formula, space group, case, method, remark, result, lab value
D019 MoIr3, -, -0.75% (0001) biaxial strain, DFT (LDA), -, density of electronic states g(E) within roughly 0.2 eV on either side of the Fermi level 0.544 states/eV per atom, -
KNaZn2P2, P4mm, on the lattice of RbNaZn2P2, r2SCAN+D3(BJ), -, calculated minimum direct band gap 1.012 eV, -
Nb2Ga, P-62m, -, WC, doubtful: it includes the strain energy of another functional's geometry, ΔEf -0.20 eV atom⁻¹, -
Pt2Mo-type MoNi2, -, "(001)-plane biaxial strain: -4.5%, cell clamped out of plane", DFT-r2SCAN, -, calculated Eg 0.00 eV, -
Ta2WB2, P4/mbm, -, revTPSS, -, ΔEf -0.74 eV atom⁻¹, -
Y2Ni2GeSi, P-6m2, -, WC, -, density of electronic states g(E) within roughly 0.2 eV on either side of the Fermi level 0.859 states/eV per atom, -
2H-Ge, -, -, GFN1-xTB (tight binding), -, atomic volume 24.3 Å^3/atom, "Ge (Fd-3m): volume = 22.64 Å³/atom (298 K, diffraction)"
NiCuIn4, I422, -, DFT-r2SCAN, -, calculated Eg 0.00 eV, -
RuCuAl4, P3m1, -, DFT (LDA), -, density of electronic states g(E) within roughly 0.2 eV on either side of the Fermi level 0.548 states/eV per atom, -
LuScSi, I4/mmm, -, PBEsol+U, -, density of electronic states g(E) within roughly 0.2 eV on either side of the Fermi level 1.196 states/eV per atom, -
ordered Pb2Si0.5Ge2.5, Cm, -, AM05, doubtful: it includes the strain energy of another functional's geometry, ΔEf 0.25 eV atom⁻¹, -
MoFe4, I4/m, -, optPBE-vdW, -, atomic volume 12.4 Å^3/atom, -
ZrFeRhGa, F-43m, -, DFT-r2SCAN, -, atomic volume 14.6 Å^3/atom, -
Co3PtN, Pm-3m, -2% (001) biaxial strain, DFT-r2SCAN, -, net magnetic moment μ 1.10 μ_B/atom, -
Ag2Au2SnPbO4, C2, -0.5% (001) biaxial strain, DFT-r2SCAN, doubtful, direction-averaged optical dielectric constant 7.833; static refractive index n(0) averaged over directions 2.799, -
ordered Sn0.25Ge0.25Si0.5O2, Cmm2, -, DD-RSH-CAM, -, calculated minimum direct band gap 5.979 eV, -
Zr2HfGeO8, I-4, -, DD-PBE0, -, calculated Eg 6.15 eV, -
MgGeN2, R-3m, -, vdW-DF2, -, ΔEf -0.16 eV atom⁻¹, -
NaAgPtBr6, P312, -, r2SCAN+rVV10, -, ΔEf -0.85 eV atom⁻¹, -
Nb4Ni4SiGe3, I4mm, "+1.5% uniaxial strain along [110], other dimensions held", DFT-PBEsol, without LO-TO splitting, highest Γ-point phonon frequency 391 cm-1, -
AlGa3Se4F4, P3m1, -, rVV10, -, calculated minimum direct band gap 2.268 eV, -
NbPt3, Pm-3m, -, DFT (LDA), -, lowest q = 0 optical phonon frequency ν_opt (minus sign if imaginary) 107.9 cm-1, -
Y2ScAlO6, R-3, -, DFT-PBEsol, -, static refractive index n(0) averaged over directions 2.123; birefringence n∥ − n⊥ relative to the optic axis -0.128, -
ordered Sn0.25Ge0.75Se2, P-4, -, DFT-PBEsol, without LO-TO splitting, highest Γ-point phonon frequency 304 cm-1, -